Compound & Space group & System & Functional & Computed E$_{g}$ (direct) [eV] & expt. \\
\hline
CdHgZn$_{2}$Te$_{4}$ & I-4 & - & TASK & 1.451 & - \\
Cu$_{2}$In$_{4}$SbAsTe$_{4}$ & C222 & - & r2SCAN0 & 1.483 & - \\
CsLaHgBr6 & P312 & at 1 GPa & LDA & 1.895 & - \\
Cd3Hg2S5 & I-4m2 & - & HSE03+SOC & 1.168 & - \\
Ga$_{3}$PAsN & Imm2 & - & HSEsol & 0.579 & - \\
magnesium metagermanate & P2$_{1}$/m & +3.6% equibiaxial strain in (001), other strain components zero & mBJ & 5.445 & unstrained MgGeO3 (Pbca): optical gap 5.68 eV (polycrystal, 295 K, diffuse reflectance) \\
r-boron nitride & R3m & - & GAM & 5.165 & BN (hexagonal (layered), P63/mmc): smallest direct gap 6.42 eV (film, 300 K, photocurrent excitation spectroscopy) \\
GaAl$_{6}$P$_{4}$As$_{3}$ & R3m & biaxially strained by -2% in the (11-20) plane & HSE06 & 2.364 & - \\
Mg$_{3}$ZnSeTe$_{3}$ & Cm & biaxially strained by +0.75% in the (100) plane & TASK & 3.299 & - \\
Mg2CdZnTe4 & Cm & +1.5% uniaxial strain along [010] & LDA & 1.192 & - \\
WO3 & P21/c & +2.4% shear strain between [001] and [010] & EV93 & 2.100 & unstrained WO3 (monoclinic, P21/c): band gap 2.8 eV \\
AgMg$_{2}$GaO$_{4}$ & I-42m & - & LDA & 1.336 & - \\